Calculated properties

compound  space group  system  lab value  functional  result
Pt2AgCu5  I4/mmm, No. 139  -  -  vdW-DF-cx  near-Fermi-level density of states (DOS, window half-width ≈ 0.2 eV) 0.370 states/eV per atom
Ti3S4Te2  P3m1  -  -  HSE06+D3(BJ)  near-Fermi-level density of states (DOS, window half-width ≈ 0.2 eV) 0.244 states/eV per atom; G_Hill 33.50 GPa; Hill Young's modulus E_H 80.93 GPa; c11 126.8 GPa; c12 27.58 GPa; c13 15.95 GPa
ScAu4  I4/m, No. 87  +2.4% uniaxial strain along [110]  -  SG4  near-Fermi-level density of states (DOS, window half-width ≈ 0.2 eV) 0.272 states/eV per atom; strain energy 3.556 meV per atom; applied uniaxial stress (σ > 0 for tension) 2.748 GPa
Zr3Nb3Ir2  R32, No. 155  on the lattice of Ti3Nb3Ir2  -  DFT (PBEsol)  near-Fermi-level density of states (DOS, window half-width ≈ 0.2 eV) 0.731 states/eV per atom
TiPt2Se6  P-3m1, No. 164  at 4 GPa  -  HISS  near-Fermi-level density of states (DOS, window half-width ≈ 0.2 eV) 0.117 states/eV per atom
PtNiSe4  P2/m, No. 10  -  -  HSE06+D3(BJ)  near-Fermi-level density of states (DOS, window half-width ≈ 0.2 eV) 0.279 states/eV per atom
LaAu2Cd  Fm-3m, No. 225  -  -  v2-sregTM  near-Fermi-level density of states (DOS, window half-width ≈ 0.2 eV) 0.789 states/eV per atom; average v_F 5.429 10⁵ m/s
Au2P2Se3S  P1, No. 1  -  -  r2SCAN meta-GGA  near-Fermi-level density of states (DOS, window half-width ≈ 0.2 eV) 0.094 states/eV per atom
ScPtPdIn  F-43m  -  -  DFT (PBEsol)  near-Fermi-level density of states (DOS, window half-width ≈ 0.2 eV) 0.469 states/eV per atom; average v_F 6.655 10⁵ m/s; G_Hill 37.88 GPa; Hill Young's modulus E_H 104.8 GPa; c11 167.6 GPa; c12 141.1 GPa
NiPt  P4/mmm, No. 123  on the lattice of RuPt  unstrained Ni0.5Pt0.5 (alloy, Fm-3m): ordered moment 0.28 μB (for Ni, magnetic diffuse neutron scattering)  DFT-LDA  near-Fermi-level density of states (DOS, window half-width ≈ 0.2 eV) 1.714 states/eV per atom; average v_F 2.959 10⁵ m/s; spin polarization near the Fermi level -57.07 %; largest single-site spin moment (m_max) 0.742 Bohr magnetons
V2MoPd  P4/nmm  -  -  r2SCAN meta-GGA  near-Fermi-level density of states (DOS, window half-width ≈ 0.2 eV) 0.700 states/eV per atom
Sr2Zn4AlInSi2  C2  -  -  r2SCAN meta-GGA  near-Fermi-level density of states (DOS, window half-width ≈ 0.2 eV) 0.211 states/eV per atom